DFT results

Compound, Symmetry, Case, lab value, Theory, Result
IrO2 (iridium(IV) oxide), P4_2/mnm, -1.5% uniaxial strain along [001], "unstrained IrO2 (rutile, P42/mnm): resistivity 28 μΩ cm (single crystal, in the basal plane, 300 K, resistivity), resistivity 49 μΩ cm (single crystal, along c, 300 K, resistivity)", r2SCAN, phonon-limited basal-plane resistivity at 300 K 7.378 μΩ-cm; phonon-limited electrical resistivity ρc at 300 K 13.02 μΩ-cm; dimensionless electron–phonon coupling λel-ph 0.170; electron mean free path at 300 K 15.16 nm
YInGa2N4, P3m1, -, -, r2SCAN, calculated direct band gap 1.144 eV
HfSeTe, P3m1, +2% biaxial strain in the (0001) plane, -, r2SCAN+D3(BJ), E(ε) − E(0) 7.615 meV atom⁻¹; mean biaxial stress (tension positive) 2.202 GPa
Ra2YAsO6, Fm-3m, -, -, BEEF-vdW, bulk modulus B0 128 GPa